TiSe2 (P-3m1), on the lattice of HfSe2; optB88-vdW (remark: doubtful); density of states N(E) averaged over approximately EF ± 0.2 eV: 0.225 states/eV per atom
WMoAl10 (P312); PET-OMAD-S (machine-learned potential); second-order elastic constant C44: 103.2 GPa
cubic Ge₅C₃ (P-43m), uniaxial [001] strain of +2%; DFT-r2SCAN; lowest zone-center optical phonon frequency (negative if imaginary): 144.7 cm⁻¹
cubic AlN (F-43m); DFT-PBEsol; V/N: 10 Å³/atom; vs experimental value: AlN (P63mc): volume = 10.43 Å³/atom (diffraction)
orthorhombic ordered PtGe₀.₅Si₀.₅ (Pmc2₁), -1% (001) biaxial strain; DFT-PBEsol; density of states N(E) averaged over approximately EF ± 0.2 eV: 0.235 states/eV per atom; energy difference ΔE with respect to the unstrained lattice: 2.704 meV/atom; half-trace of the in-plane stress tensor (compression negative): -2.551 GPa
MnHfO3 (R3c); DFT-PBE; computed smallest valence-to-conduction band gap at the same k-point: 2.211 eV
orthorhombic CdZnSiO₄ (Imma); PBE+D3(BJ); computed bandgap energy: 1.2 eV
tetragonal RuNi (P4/mmm), +1.5% [001]/[100] shear strain; DFT (LDA); density of states N(E) averaged over approximately EF ± 0.2 eV: 1.356 states/eV per atom; Fermi velocity averaged over the Fermi surface: 3.761 10⁵ m/s; energy difference ΔE with respect to the unstrained lattice: 1.695 meV/atom; shearing stress (τ): 3.140 GPa
trigonal TiSiC₂ (P3m1); RPBE; V/N: 12 Å³/atom
BiInSe₂Te, two-dimensional structure; DFT-HSE06; CBM depth below vacuum: 5.9 eV
Nb2CN (R-3m); DFT-PBEsol; a-axis lattice constant: 3.128 Å; unit-cell edge length c: 15.33 Å; mass density: 8.122 g cm⁻³; mean nearest-neighbour distance: 2.188 Å; shortest center-to-vertex distance in the C coordination polyhedron: 2.162 Å; distance from C to its farthest first-shell neighbor: 2.162 Å
tetragonal perovskite BaTiO₃, uniaxial [100] strain of +2%; DFT-r2SCAN (remark: without LO-TO splitting); highest optical phonon frequency at Γ: 541 cm⁻¹; vs experimental value: unstrained BaTiO3 (tetragonal perovskite, P4mm): highest zone-centre phonon = 520 cm⁻¹ (powder, 300 K, Raman spectroscopy)
trigonal ordered HfS₀.₅Se₁.₅ (P3m1); PBE+D3(BJ) (remark: without LO-TO splitting); highest optical phonon frequency at Γ: 303 cm⁻¹
tetragonal Fe₂PtNi₅ (P4/mmm); DFT-PBEsol; V/N: 11 Å³/atom
rhombohedral ScGaSe₂Te (R3m); r2SCAN+D3(BJ); ΔEf: -1.0 eV per atom
GeSSe, two-dimensional structure; DFT-PBE (remark: doubtful: the smearing may have much effect on the result); mean 2D Young's modulus: 59.56 N/m
rhombohedral VGe₂Sb (R3m), -0.8% (0001) biaxial strain; DFT-PBEsol; V/N: 19 Å³/atom
orthorhombic GeSi₂O₆ (C222), uniaxial [100] strain of +1%; DFT-PBEsol; computed bandgap energy: 4.6 eV
HfTiFe4 (P-3m1); DFT-PBE; ΔEf: -0.3 eV per atom
hexagonal ordered W₀.₅Mo₀.₅Te₂ (P-6m2), -1.6% (0001) biaxial strain; rev-vdW-DF2; a-axis lattice constant: 3.478 Å; unit-cell edge length c: 14.21 Å; mass density: 8.816 g cm⁻³; mean nearest-neighbour distance: 2.725 Å; shortest center-to-vertex distance in the W coordination polyhedron: 2.728 Å; distance from W to its farthest first-shell neighbor: 2.728 Å
beta-GaAlO₃ (C2/m); DFT-PBE; mass density: 4.710 g cm⁻³; mean nearest-neighbour distance: 1.866 Å; a-axis lattice constant: 12.16 Å; b-axis lattice constant: 2.992 Å; unit-cell edge length c: 5.785 Å; conventional unit cell angle β: 104.3 degrees
Sn3S4Se2 (C2/m), C2/m order with 50% unlike pairs; PBE+D3(BJ); ΔEf: -0.5 eV per atom
rhombohedral LiCuCl₂ (R-3m), P = 3 GPa; DFT (LDA); computed bandgap energy: 2.0 eV
zinc-blende GaP (F-43m); GFN1-xTB (tight binding); Vickers hardness HV from an empirical formula: 5.963 GPa; polycrystalline longitudinal sound velocity: 5.718 km/s; isotropic aggregate VS: 3.262 km/s; Debye temperature (elastic): 382.2 K; vs experimental value: Knoop hardness = 9.45 GPa (25 g load, varies by ±1550 MPa with indenter orientation), longitudinal speed of sound = 6.32 km/s (298 K), transverse speed of sound = 3.75 km/s, Debye temperature = 446 K (300 K)
orthorhombic Ge₂ZrSiO₆ (Pmm2), using the Ge₂ZrTiO₆ cell parameters; DFT-r2SCAN; conduction-band effective mass: 0.43 m0
ScSbSeSTe, sheet; DFT-PBE; hole effective mass (harmonic mean over directions): 0.226 m0
hexagonal ordered In₀.₅Al₀.₅As (P-6m2); DFT-r2SCAN; ΔEf: -0.1 eV per atom
monoclinic Mn₆PtNi₅ (P2/m), -1.2% (010) biaxial strain; DFT-PBE; computed bandgap energy: 0.0 eV
GeSi3C4 (Cm); AM05; computed smallest valence-to-conduction band gap at the same k-point: 2.697 eV
orthorhombic Na₂Bi₂SO₃ (Imm2), P = 4 GPa; DFT-PBE; V/N: 19 Å³/atom
W₃S₄Se₂, two-dimensional structure, uniaxial ε = -3% along the shortest lattice translation; GFN1-xTB (tight binding); computed smallest valence-to-conduction band gap at the same k-point: 2.347 eV
Sc4InN5 (R-3m), +1% biaxial strain in the (0001) plane; PET-OMat-S (machine-learned potential); V/N: 12 Å³/atom